Simulation summary

formula; symmetry; case; method; result; measured
Ga3PNSb; Cm; -; GGA-PBEsol; volume per atom 19 Å³ per atom; -
Fe3CoPd4Ni4; Pmm2; -; GGA-PBEsol; net magnetic moment μ 1.2 μB/atom; -
ordered Mg0.5Cd0.5SnS2; Cmmm; -; r²SCAN; "a 7.915 angstrom; unit-cell edge length b 11.16 angstrom; cell parameter along the c axis 3.945 angstrom; density 4.786 g/cm3; mean nearest-neighbor separation 2.757 angstrom; minimum first-shell distance around Sn 2.792 angstrom"; -
ordered Si0.5Ge0.5; R-3m; -; PET-MAD-S 1.6 (machine-learned potential); volume per atom 21 Å³ per atom; -
Li2CaZrO4; P-3m1; -; r²SCAN; computed minimum direct energy gap 0.646 eV; -
kalsilite (KAlSiO4); P6_3; ε_biax = +2% in the (0001) plane; PET-OMat-S (machine-learned potential); volume per atom 15 Å³ per atom; unstrained KAlSiO4 (P63): volume 14.32 Å³/atom (diffraction)
YZrPt4; F-43m; -; PET-OMat-S (machine-learned potential); "polycrystalline shear modulus in the Voigt-Reuss-Hill approximation 52.00 GPa; VRH-averaged elastic modulus E 142.2 GPa; elastic stiffness coefficient c11 254.2 GPa; elastic stiffness coefficient c12 139.7 GPa; elastic stiffness coefficient c44 48.77 GPa"; -
ordered BaHf0.5Zr0.5P2; P4mm; -; MACE-MPA-0 (machine-learned potential); enthalpy of formation -1.0 eV/atom; -
MnIn2O4; Fd-3m; -; GGA-PBEsol; enthalpy of formation -1.6 eV/atom; -
fct CoPt; -; at 1.5 GPa; PET-OMat-S (machine-learned potential); volume per atom 13 Å³ per atom; CoPt (P4/mmm) at ambient pressure: volume 13.34 Å³/atom (diffraction)
Sc2Ge2S5; P-3m1; -; vdW-DF-C09; volume per atom 20 Å³ per atom; -
ZrMg3; Pm-3m; -; PET-OMat-S (machine-learned potential); volume per atom 22 Å³ per atom; -